Calculated properties

When SnAu₂MgBa in I-4m2 is calculated with OFR2, the volume per atom is 24.8 Å^3/atom.
When ZnAgMg₂Ba in I4mm is calculated with vdW-DF, the volume per atom is 27.9 Å^3/atom.
When unstrained SiS2 (I-42d) is measured, the volume is 21.34 Å³/atom (diffraction). When HP3-silicon disulfide ((100) biaxial strain, ε = +1.6%) is calculated with SG4, the volume per atom is 22.2 Å^3/atom.
We ran r²SCAN on Y2ZnAl in P4/mmm and found that its volume per atom is 23.0 Å^3/atom.
When ZrIrIn5 in P4/mmm is calculated with r²SCAN, the volume per atom is 21.8 Å^3/atom.
When Zn₂MgSSe₂ in P3m1 is calculated with PBEsol, the volume per atom is 18.1 Å^3/atom.
We ran r²SCAN on TaNbAu in P4/nmm and found that its volume per atom is 17.7 Å^3/atom.
We ran PET-OMat-S (machine-learned potential) on AuCo₃Ca₂ in R-3m and found that its volume per atom is 17.0 Å^3/atom.
We ran rev-vdW-DF2 on Ti2TaC3 in P-3m1 and found that its volume per atom is 10.4 Å^3/atom.
When Mo2Ru4AgAl in R-3m (-1.2% uniaxial strain along [0001]) is calculated with PET-OMat-S (machine-learned potential), the volume per atom is 14.6 Å^3/atom.
When magnesium cyanamide (MgCN₂) in R-3m (-0.8% [11-20] uniaxial strain) is calculated with PBEsol, the volume per atom is 10.8 Å^3/atom.
We ran LAK on dimolybdenum carbide (Mo₂C) in P-3m1 and found that its volume per atom is 12.9 Å^3/atom.